Compound, Symmetry, Case, lab value, Method, Remark, Result
Al2SiS, "I-42d, no. 122", -, -, DFT-PBEsol, -, harmonic average of the effective mass of holes over crystal directions 0.584 mₑ; VRH shear modulus G 33.15 GPa; Hill Young's modulus EH 85.73 GPa; C11 95.68 GPa; C12 58.28 GPa
Ca2LaInSe3S, Pm, -, -, MACE-MPA-0+D3(BJ) (machine-learned potential), -, V/N 26.8 Å3/atom
WAl3, "Pmm2, no. 25", "neutral aluminum vacancy (VAl) (site 2 of 3), supercell size: 32 atoms, chemical potential limit: W-rich", -, DFT-HSE06, doubtful: it includes the strain energy of another functional's geometry, formation energy 1.98 eV
CsAg2Cl3, "Cmcm, no. 63", -, -, DFT-r2SCAN, -, density 4.091 g/cm^3; mean nearest-neighbor separation 2.734 Å; unit-cell parameter a 9.919 Å; lattice parameter b 13.03 Å; c lattice constant 5.716 Å; average bond length from Cl to its 2 closest atoms 2.597 Å
V2WSi6 (001) surface, "C222, no. 21", d_slab = 19.1 Å, -, HISS, doubtful: it includes the strain energy of another functional's geometry, γ_surf 2.46 J/m^2
InGaTe3 (010) surface, "Cc, no. 9", d_slab = 6.4 Å, -, SCAN+rVV10, -, E_vac − E_CBM 4.55 eV
YNiZnSi2, "I-4m2, no. 119", -, -, MACE-MPA-0 (machine-learned potential), -, E_f -0.66 eV atom⁻¹
Mg3Ir2Cu (100) surface, "Cmmm, no. 65", d_slab = 4.3 Å, -, DFT-r2SCAN, -, N(E) within ~0.2 eV of EF 0.425 states/eV per atom
VCoPtPd (100) surface, "I-4m2, no. 119", d_slab = 5.6 Å, -, DFT-PBEsol, doubtful, magnetization M 0.03 μ_B/atom
Sc8SnSb5, "I-4, no. 82", -, -, r2SCAN+SOC, -, N(E) within ~0.4 eV of EF 0.924 states/eV per atom
CuHfNS (11-20) surface, "R-3m, no. 166", d_slab = 7.2 Å, -, DFT-PBEsol, -, theoretical direct band gap 0.902 eV
Sr2Ca2SbBiO (100) surface, "I4mm, no. 107", d_slab = 7.1 Å, -, DFT-r2SCAN, -, mean nearest-neighbor separation 2.737 Å; distance between the top and bottom atomic planes of the slab 4.933 Å; smallest interatomic separation 2.309 Å
SnInSbTe4, R3m, "sheet, 2 layers", -, DFT-HSE06, -, theoretical band gap 0.30 eV
SrOsO3 (001) surface, "C2/m, no. 12", d_slab = 4.1 Å, -, r2SCAN+rVV10, -, E_vac − E_CBM 3.70 eV
MgZn2, "C2/c, no. 15", -, MgZn2 (P63/mmc): volume = 16.23 Å³/atom (diffraction), DFT-r2SCAN, -, V/N 16.3 Å3/atom
CuIn2, I41/acd, "neutral In-on-Cu antisite, 24-atom cell", -, DFT-r2SCAN, -, N(E) within ~0.4 eV of EF 0.295 states/eV per atom
CsSrCl3 (cesium strontium chloride), "P4/mbm, no. 127", "(100)-oriented surface, d_slab = 15.5 Å", -, DFT-PBEsol, -, E_vac − E_VBM 6.82 eV
Fe4CoPt2Ni, "P4mm, no. 99", -, -, MACE-MPA-0 (machine-learned potential), -, VRH shear modulus G 77.08 GPa; Hill Young's modulus EH 204.3 GPa; C11 317.3 GPa; C12 88.99 GPa; C13 175.2 GPa; C33 239.7 GPa
Hf6PtTe2, "P-62m, no. 189", -, -, OFR2, -, N(E) within ~0.2 eV of EF 0.501 states/eV per atom
LaInAl, Pnma, -, -, HISS, -, N(E) within ~0.4 eV of EF 0.540 states/eV per atom
Ca4IrO6, "R-3c, no. 167", "germanium substitutional on oxygen (GeO), substituted fraction x = 1/24", -, DFT-r2SCAN, -, substitution energy 5.62 eV
AgIn3As2Te2, "P-4m2, no. 115", "tin substitutional on indium (SnIn) (next to 2 As and 2 Te), substituted fraction x = 1/12", -, SCAN+rVV10, doubtful: it includes the strain energy of another functional's geometry, substitution energy 0.86 eV
HfZrH4S4, "C2/m, no. 12", -, -, r2SCAN+D3(BJ), -, VRH shear modulus G 13.96 GPa; Hill Young's modulus EH 33.62 GPa; Poisson's ratio νH in the Hill approximation 0.204
Ti5MoZn4, "P4/mmm, no. 123", "neutral zinc on the titanium site (ZnTi) (site 2 of 3), 40-site supercell, all Δμ = 0 relative to the elemental phases", -, DFT-r2SCAN, -, formation energy 0.47 eV
Au4In, "C2/m, no. 12", "neutral gold vacancy (VAu), supercell size: 30 atoms", -, HSE03, -, N(E) within ~0.4 eV of EF 0.262 states/eV per atom
NiNb2S4Se2, "C2/m, no. 12", -, -, r2SCAN+D3(BJ), -, V/N 19.6 Å3/atom
MgCdZnSe3, "P63mc, no. 186", -, -, DFT-r2SCAN, -, harmonic average of the effective mass of holes over crystal directions 0.517 mₑ
LiGaS2 (lithium gallium disulfide), "I-42d, no. 122", -, -, MGGAC, -, median energy of optical transitions 7.786 eV
Sr2CN2ClBr, "Cm, no. 8", "gallium substitutional on carbon (GaC), 12.5% Ga doping", -, DFT-r2SCAN, -, net spin magnetic moment per cell 1 Bohr magnetons; maximum spin magnetic moment on a single atom 0.404 Bohr magnetons
Ba5Pd2Sn, "Fmmm, no. 69", "neutral hydrogen interstitial defect (H_{i}), supercell size: 32 atoms", -, DFT-HSE06, "doubtful: the moment doesn't fit the electron count, so bands are partly filled on this k-mesh", theoretical gap between the highest occupied and lowest unoccupied levels 0.000 eV; net spin magnetic moment per cell 2.301 Bohr magnetons; maximum spin magnetic moment on a single atom 0.053 Bohr magnetons
Y3AgZn2, P4/mmm, "(101) surface, 13.4 Å film", -, DFT-r2SCAN, -, γ_surf 1.39 J/m^2
CoPt5 (010) surface, "Cmmm, no. 65", d_slab = 11.6 Å, -, HSE03, -, N(E) within ~0.2 eV of EF 0.692 states/eV per atom; DOS spin polarization near EF -0.73 %; maximum spin magnetic moment on a single atom 2.553 Bohr magnetons